First-principles data

We ran PBE0@PBE on a (11-20) slab of KInS2 (#166) (film thickness 7.9 Å) and found that its E_vac − E_VBM is 6.3 eV.

When Al5In3N4P4 (#8) is calculated with DFT-PBE, the theoretical density is 4.048 g/cm³, the nearest-neighbor distance averaged over all atoms is 2.109 Å, the a-axis lattice constant is 12.09 Å, the b-axis length is 7.087 Å, the c is 8.646 Å and the lattice parameter β (conventional cell) is 133.1 deg.

We ran HSE06@PBE on neutral Ge_Si (4-fold site) in ordered Ge0.5Si2.5N4 (#166) (28-site supercell) and found that its theoretical largest spacing between adjacent energy levels near the Fermi level is 3.825 eV and its theoretical E_LUMO − E_HOMO is 3.825 eV.

When neutral V_Cd (next to 3 As, 3 Cd and 1 P) in MgCd2PAs (#156) (30-site supercell) is calculated with DFT (LDA), the largest local magnetic moment (spin contribution) is 0.000 Bohr magnetons.

When a (001) slab of alpha-Sr2VO4 (#139) (film thickness 6.3 Å) is calculated with DFT-PBE, the work function is 1.7 eV.

When a (100) slab of AlSb (#119) (film thickness 5.5 Å) is calculated with DFT-r2SCAN, the DOS within ~0.2 eV of EF is 0.292 states/eV per atom.

When a (001) slab of Bi2Se3 (#62) (film thickness 11.4 Å) is calculated with MS2 (remark: doubtful: it includes the strain energy of another functional's geometry), the E_surf is 0.2 J/m2.

We ran DFT-PBE on neutral V_Al in ordered Ga0.75Al0.25N (#156) (32-site supercell) (remark: doubtful: the moment doesn't fit the electron count, so bands are partly filled on this k-mesh) and found that its net magnetic moment of the simulation cell (spin only) is 1.932 Bohr magnetons and its largest local magnetic moment (spin contribution) is 0.420 Bohr magnetons.

We ran DFT (LDA) on Cs2CdHgCl6 (#225) and found that its theoretical E_gap is 0.4 eV.

When a (100) slab of TiSiGe (#43) (film thickness 6.1 Å) is calculated with DFT (LDA), the DOS within ~0.2 eV of EF is 0.773 states/eV per atom.

We ran GFN1-xTB (tight binding) on gamma-CuI (F-43m) and found that its mean atomic volume is 30 Å3/atom. Experimentally, it has a volume of 27.74 Å³/atom (diffraction).

When Co5Os (#155) is calculated with PET-OMat-S (machine-learned potential), the GH is 116.6 GPa, the E_Hill is 282.2 GPa, the highest phonon frequency at q = 0 for the cell used in the calculation is 276.9 1/cm, the enthalpy of mixing ΔH_mix with respect to pure P63/mmc osmium and P63/mmc cobalt is 84.47 meV atom⁻¹, the polycrystalline Poisson's ratio ν (Hill average) is 0.210 and the longitudinal sound velocity vl (polycrystalline) is 5.136 km s⁻¹.

When a freestanding sheet of 2H-PbI2 (number of layers: 2) is calculated with PBE+D3(BJ), the directional harmonic mean hole mass ⟨1/mh*⟩⁻¹ is 1.877 m_e.

When Pb3SiSn4 (#8) is calculated with PET-OMat-S (machine-learned potential), the GH is 15.24 GPa, the E_Hill is 39.53 GPa, the highest phonon frequency at q = 0 for the cell used in the calculation is 273.7 1/cm and the ΔH_mix relative to SiSn (Cm) and PbSn (Cm) is 50.18 meV atom⁻¹.

We ran DFT-PBE on a (100) slab of Pt3In5Ga (#119) (film thickness 9.1 Å) and found that its nearest-neighbor distance averaged over all atoms is 2.696 Å, its z_max − z_min of the slab's atomic positions is 7.179 Å and its shortest interatomic contact is 2.549 Å.

When a (100) slab of ordered TiSi0.5Ge1.5 (#5) (film thickness 6.5 Å) is calculated with rev-vdW-DF2, the work function is 4.5 eV.

When Hf2CN (P-3m1) is calculated with DFT-r2SCAN, the a-axis lattice constant is 3.186 Å and the c is 5.502 Å.

When neutral Li_i in ordered AlSe0.875S0.125 (#8) (32-site supercell) is calculated with PBE+D3(BJ), the largest displacement of a host atom is 0.159 Å.

When YSi2TaO8 (#119) is calculated with MACE-MPA-0 (machine-learned potential), the C44 is 76.45 GPa, the polycrystalline Poisson's ratio ν (Hill average) is 0.307, the longitudinal sound velocity vl (polycrystalline) is 7.494 km s⁻¹, the polycrystalline transverse sound velocity is 3.953 km s⁻¹ and the Debye temperature from elastic constants is 584.3 K.

When Sb_Si (site 6 of 6) in SiC (#8) (site fraction 1/12) is calculated with DFT-r2SCAN, the theoretical largest spacing between adjacent energy levels near the Fermi level is 0.722 eV and the theoretical E_LUMO − E_HOMO is 0.000 eV. In experiments on undoped SiC (phase not stated), the band gap is 2.99 eV (indirect).

We ran DFT-PBEsol on Ti3Ni4 (#148) and found that its DOS within ~0.4 eV of EF is 0.906 states/eV per atom.

When CsRbGe2Cl6 (#6) is calculated with PET-OMat-S (machine-learned potential), the polycrystalline transverse sound velocity is 0.975 km s⁻¹ and the Debye temperature from elastic constants is 98.36 K.

When the (010) surface of LaLuY2O6 (Cm) (5.5 Å film) is calculated with DFT-PBEsol, the EA is 1.5 eV.

When a (010) slab of ordered Sc0.5Ga0.5N (#26) (film thickness 17.8 Å) is calculated with DFT-PBEsol, the E_surf is 1.8 J/m2.

When L12 Fe3Ni is calculated with DFT-r2SCAN, the DOS within ~0.4 eV of EF is 0.913 states/eV per atom, the spin polarization ratio near the Fermi energy is -72.31 % and the largest local magnetic moment (spin contribution) is 2.882 Bohr magnetons.

We ran DFT-PBE on the (11-20) surface of Al2CS (R3m) (3.5 Å film) and found that its nearest-neighbor distance averaged over all atoms is 2.014 Å, its z_max − z_min of the slab's atomic positions is 2.378 Å and its shortest interatomic contact is 1.925 Å.

We ran DFT (LDA) on Fe2Co (#69) and found that its DOS within ~0.2 eV of EF is 0.628 states/eV per atom, its mean magnitude of the group velocity on the Fermi surface is 4.183 10⁵ m/s, its spin polarization ratio near the Fermi energy is -49.52 % and its largest local magnetic moment (spin contribution) is 2.621 Bohr magnetons.

We ran PET-MAD-S 1.6 (machine-learned potential) on neutral V_Ag in KMo2AgC2 (#187) (relative to the pure elements, supercell of 24 atoms) and found that its ΔEf is 1.4 eV.

When a (010) slab of HfTa3 (#65) (film thickness 7.1 Å) is calculated with DFT-PBE, the DOS within ~0.2 eV of EF is 1.572 states/eV per atom.

We ran PET-OMat-S (machine-learned potential) on a (110) slab of LiCa2Mg (#225) (film thickness 11.2 Å) and found that its E_surf is 0.4 J/m2.

We ran DFT-HSE06 on neutral H_i in NaFeF3 (#63) (30-site supercell) (remark: doubtful) and found that its theoretical largest spacing between adjacent energy levels near the Fermi level is 1.567 eV.

When neutral Ti_i in ordered Hf0.75Ti0.25S2 (#10) (24-site supercell) is calculated with DFT (LDA), the theoretical E_LUMO − E_HOMO is 0.000 eV.